Calculated properties

Formula  Space group  Case  experiment  Method  Remark  Result
SnB2O3F2  P31m  sheet, 1 ML  bulk SnB2O3F2 (P31m): band gap = 5.1 eV (powder, UV-vis reflectance)  HISS  -  calculated band gap 5.58 eV
Pt3Cu2Al10  C2/m  neutral Cu vacancy, 45-atom cell, from the pure elements  -  DFT (PBEsol)  doubtful  formation energy E_f 1.53 eV
UCoAs2  P4/nmm  (100) surface, 7.8 Å thick film  -  DFT (LDA)  -  calculated band gap 0.00 eV
Zn4Se3Te  Pmm2  neutral H at an interstitial site (H_{i}), supercell size: 32 atoms, reference: pure elements  -  rVV10  -  formation energy E_f 1.82 eV